Computed values

[HSE] orthorhombic B3NP2 (Imm2), uniaxial strain ∥ [001]: +3.6%: calculated bandgap = 1.58 eV
[r²SCAN] cubic ZrAuZn2 (F-43m): cell parameter a = 6.469 angstrom, mass per unit volume = 10.28 g cm⁻³, average distance from each atom to its closest neighbor = 2.801 angstrom
[r²SCAN+D3(BJ)] rhombohedral NiTe (nickel(II) telluride) (R-3m), uniaxial strain ∥ [1-100]: +2% (remark: without LO-TO splitting): highest-frequency Γ mode without LO–TO splitting = 248 cm⁻¹
[HSEsol] trigonal YScCu2Ga2 (P-3m1): elastic modulus C33 = 166.0 GPa, elastic modulus C44 = 53.69 GPa, VRH Poisson's ratio = 0.217, vL (polycrystal) = 5.444 km/s, polycrystalline shear wave velocity = 3.273 km/s, elastic Debye temperature θD = 414.9 K
[rVV10] orthorhombic Sc2Ag2AlGa (Amm2): DOS within ~0.4 eV of EF = 0.684 states/eV per atom
[evGW0@r²SCAN] rhombohedral Mg4SeTe3 (R3m), ε_biax = -1.6% in the (0001) plane: calculated bandgap = 3.59 eV
[HSEsol] hexagonal TaOsP (P-62m): calculated bandgap = 0.00 eV
[rev-vdW-DF2] Tl2GeClBr3 (Immm): formation energy from the elements = -0.98 eV per atom
[HSE] tetragonal TiCd2Sn (P4/mmm): K0 = 86 GPa
[GGA-PBEsol] rhombohedral MgAgF3 (R-3): atomic volume = 13.3 Å3/atom
[r²SCAN] trigonal InGa5PAs5 (P3m1): formation energy from the elements = -0.42 eV per atom
[GW (G0W0@HSE06)] trigonal Pb2GeSe2Te (P3m1), using the Pb2SnSe2Te cell parameters: calculated minimum vertical band gap = 1.227 eV
[r²SCAN] VTaO4 (F222) (remark: not the ground state): mass per unit volume = 6.761 g cm⁻³, average distance from each atom to its closest neighbor = 1.980 angstrom, cell parameter a = 5.511 angstrom, cell length b = 5.512 angstrom, c = 9.568 angstrom, ⟨dNN⟩ (V site, 6-fold coordination) = 2.020 angstrom
[GGA-PBEsol] vacancy-ordered double perovskite Cs2ZrBr6 (Fm-3m) (remark: doubtful): electron band mass = 1.48 m0
[PBEsol+D3(BJ)] MgZn3Se2Te2 (Cm): calculated bandgap = 0.98 eV
[PET-OMat-S (machine-learned potential)] orthorhombic Sr2Ga3Ge (Pmm2): frequency of the lowest Γ-point optical mode (negative values denote imaginary frequencies) = 39.04 cm⁻¹
[GGA-PBEsol] monoclinic Sr2Mg2Pd2SnGe3 (C2): vL (polycrystal) = 4.367 km/s, polycrystalline shear wave velocity = 2.419 km/s, elastic Debye temperature θD = 289.1 K
[rVV10] rhombohedral Sr2IrNi (R3m): atomic volume = 30.6 Å3/atom
[r²SCAN] ilmenite-type calcium stannate (remark: without LO-TO splitting): highest-frequency Γ mode without LO–TO splitting = 624 cm⁻¹
[rMS-RPBEl] A15 trivanadium silicide, uniaxial strain ∥ [111]: +0.8%: atomic volume = 12.9 Å3/atom [measured: unstrained V3Si (Pm-3n): volume = 13.03 Å³/atom (diffraction)]
[rVV10] orthorhombic PbSnS2 (Amm2) (remark: without LO-TO splitting): highest-frequency Γ mode without LO–TO splitting = 239 cm⁻¹
[EV93] monoclinic PbGe2Br6 (C2/m): electron band mass = 0.48 m0
[r²SCAN+rVV10] orthorhombic Sb3GaN2As2 (Amm2) (remark: doubtful: it includes the strain energy of another functional's geometry): formation energy from the elements = 0.33 eV per atom
[MS1] cubic CrSi (chromium monosilicide) (P213): calculated bandgap = 0.00 eV [measured: band gap = 0 eV (metallic, no gap)]
[HSE] tetragonal CaAgF4 (I4/mcm): atomic volume = 14.0 Å3/atom
[GGA-PBEsol] trigonal CaMg2As2 (P-3m1): formation energy from the elements = -0.94 eV per atom
[LDA] tetragonal TiSiO4 (titanium orthosilicate) (I-4): atomic volume = 20.3 Å3/atom
[r²SCAN] tetragonal In2AlAsSb2 (I-4m2), ε_biax = +1.5% in the (001) plane: strain component in the direction normal to (001) = -1.558 %
[GGA-PBEsol] orthorhombic TiIr (Pnma): elastic Debye temperature θD = 298.3 K
[HSE12s] rhombohedral InGa5BAs7 (R3m): atomic volume = 22.3 Å3/atom
[GGA-PBEsol] Cr2Ru (Fd-3m): atomic volume = 11.9 Å3/atom
[HSE] monoclinic In2Al4AsP3Sb2 (C2): atomic volume = 25.2 Å3/atom